* TaWMoP$_3$ (R3), neutral W-site vacancy, 24-atom cell, from the pure elements: r²SCAN defect formation enthalpy ΔH$_f$ 1.65 eV
* La2ScZn (P4mm), (110) surface, 10.0 Å film: r²SCAN density of electronic states g(E) within roughly 0.2 eV on either side of the Fermi level 1.137 states/eV per atom
* Ba$_2$AlTe$_4$ (P2$_1$/m), As replacing Te (site 1 of 3), 1 in 16: LDA (remark: doubtful) density of electronic states g(E) within roughly 0.4 eV on either side of the Fermi level 0.218 states/eV per atom
* MgScZr (I4mm), (110) surface, 11.3 Å film: r²SCAN density of electronic states g(E) within roughly 0.2 eV on either side of the Fermi level 1.059 states/eV per atom
* CrRh4 (I4/m), (110) surface, 12.6 Å film: r²SCAN (remark: doubtful) workfunction 4.51 eV
* Sc$_2$H$_2$ClBr$_3$ (P3m1), S replacing Br (site 3 of 3), 1 in 12: HSE06+D3(BJ) calculated width of the largest electronic gap close to E$_F$ 3.040 eV, calculated E$_{LUMO}$ − E$_{HOMO}$ 0.221 eV
* Hf$_3$Zr$_2$VN$_6$ (P4mm), neutral Hf-site vacancy (site 3 of 3), 48-atom cell, from the pure elements: r²SCAN (remark: not the ground state; doubtful) defect formation enthalpy ΔH$_f$ 3.70 eV
* TiGe (001) (Cmcm), 9.2 Å film: GAM density of electronic states g(E) within roughly 0.2 eV on either side of the Fermi level 0.482 states/eV per atom
* SrCO$_3$ (strontium carbonate) (P2$_1$/m): GGA-PBEsol (remark: without LO-TO splitting) maximum zone-center phonon frequency (no LO-TO splitting) 1457 cm⁻¹ [experiment: SrCO3 (Pnma): highest zone-centre phonon 1546 cm⁻¹ (298 K, Raman spectroscopy)]
* CdZnTe2 (P1), neutral Zn vacancy (site 2 of 4), 32-atom cell, from the pure elements: GGA-PBEsol defect formation enthalpy ΔH$_f$ 2.21 eV
* Ti$_2$InS (R$\bar{3}$m), Hf replacing Ti, 1 in 14: vdW-DF3-opt2 density of electronic states g(E) within roughly 0.4 eV on either side of the Fermi level 0.825 states/eV per atom
* YCu$_3$P$_2$ (001) (C2/m), 19.0 Å film: r²SCAN workfunction 2.45 eV